{"compound": "CaLa₂NbO₆", "space_group": "P2₁/c", "system": "using the CaLa₂TiO₆ cell parameters", "method": "PBEsol", "average nearest-neighbor distance ⟨dNN⟩ [Å]": 2.109, "average Nb-site bond length (6 nearest neighbors) [Å]": 2.022}
{"compound": "HfTa", "space_group": "P4/mmm", "system": "using the NbTa cell parameters", "method": "PBE", "average nearest-neighbor distance ⟨dNN⟩ [Å]": 2.760, "average Hf-site bond length (12 nearest neighbors) [Å]": 2.997}
{"compound": "PbZrO₃", "space_group": "Amm2", "method": "PBE", "average nearest-neighbor distance ⟨dNN⟩ [Å]": 2.113, "a-axis length [Å]": 4.165, "cell parameter along the b axis [Å]": 5.926, "lattice parameter c [Å]": 6.080, "average Zr-site bond length (4 nearest neighbors) [Å]": 2.066, "measured": "a = 4.134, b = 5.89, c = 5.897 Å (diffraction, on the paper's own axes)"}
{"compound": "Nb₅ZrN₆", "space_group": "P3̄m1", "system": "using the Hf₅ZrN₆ cell parameters", "method": "PBE", "average nearest-neighbor distance ⟨dNN⟩ [Å]": 2.264, "average Nb-site bond length (6 nearest neighbors) [Å]": 2.265}
{"compound": "VSnHfSe₆", "space_group": "P3m1", "system": "using the VSnPtSe₆ cell parameters", "method": "rev-vdW-DF2", "average nearest-neighbor distance ⟨dNN⟩ [Å]": 2.634, "average Hf-site bond length (6 nearest neighbors) [Å]": 2.662}
{"compound": "Zn₄Se₂STe", "space_group": "Pm", "system": "under biaxial strain of +1.5% in the (010) plane, other dimensions fixed", "method": "PBEsol", "average nearest-neighbor distance ⟨dNN⟩ [Å]": 2.433, "minimum first-shell distance around S [Å]": 2.352, "d_max from S to its first coordination shell [Å]": 2.420}
{"compound": "Tl₂BiSbSe₄", "space_group": "C2/m", "system": "under biaxial strain of +2% in the (010) plane, other dimensions fixed", "method": "PBEsol", "average nearest-neighbor distance ⟨dNN⟩ [Å]": 2.996, "minimum first-shell distance around Se [Å]": 2.905, "d_max from Se to its first coordination shell [Å]": 3.280}
{"compound": "Sn2Ge3Te5", "space_group": "C2/m", "system": "+1.2% shear strain between [100] and [010]", "method": "PBE", "average nearest-neighbor distance ⟨dNN⟩ [Å]": 3.016, "minimum first-shell distance around Te [Å]": 2.986, "d_max from Te to its first coordination shell [Å]": 3.191}
{"compound": "In₂GaAlO₆", "space_group": "Cm", "system": "strained +1.12% in shear between [100] and [010]", "method": "PBEsol", "average nearest-neighbor distance ⟨dNN⟩ [Å]": 1.873, "minimum first-shell distance around O [Å]": 1.766, "d_max from O to its first coordination shell [Å]": 1.870}
{"compound": "SnPbSi₆", "space_group": "R3m", "system": "using the SnGeSi₆ cell parameters", "method": "PBE", "average nearest-neighbor distance ⟨dNN⟩ [Å]": 2.403, "average Pb-site bond length (4 nearest neighbors) [Å]": 2.597}
{"compound": "Pb2SeCTe5", "space_group": "P3m1", "system": "on the lattice of Sn2SeCTe5", "method": "rev-vdW-DF2", "average nearest-neighbor distance ⟨dNN⟩ [Å]": 2.880}
{"compound": "LiSbTe₂", "space_group": "R3̄m", "system": "under biaxial strain of -3% in the (0001) plane, other dimensions fixed", "method": "PBE", "average nearest-neighbor distance ⟨dNN⟩ [Å]": 2.976, "minimum first-shell distance around Sb [Å]": 3.060, "d_max from Sb to its first coordination shell [Å]": 3.060}
{"compound": "MgPb₄Se₃Te₂", "space_group": "Cm", "system": "strained +0.75% in shear between [100] and [010]", "method": "PBE", "average nearest-neighbor distance ⟨dNN⟩ [Å]": 2.933, "minimum first-shell distance around Te [Å]": 3.021, "d_max from Te to its first coordination shell [Å]": 3.428}
{"compound": "α-quartz SiO₂", "system": "under biaxial strain of +2% in the (0001) plane, other dimensions fixed", "method": "PBEsol", "average nearest-neighbor distance ⟨dNN⟩ [Å]": 1.622, "minimum first-shell distance around O [Å]": 1.622, "d_max from O to its first coordination shell [Å]": 1.624}
{"compound": "MnFe₂Ni₉", "space_group": "P4/mmm", "system": "under biaxial strain of +3% in the (110) plane, other dimensions fixed", "method": "PBEsol", "average nearest-neighbor distance ⟨dNN⟩ [Å]": 2.472, "minimum first-shell distance around Fe [Å]": 2.472, "d_max from Fe to its first coordination shell [Å]": 2.546}
{"compound": "TaTi4C5", "space_group": "R-3m", "system": "+1.5% biaxial strain in the (0001) plane, other dimensions held", "method": "PBEsol", "average nearest-neighbor distance ⟨dNN⟩ [Å]": 2.178, "minimum first-shell distance around C [Å]": 2.163, "d_max from C to its first coordination shell [Å]": 2.205}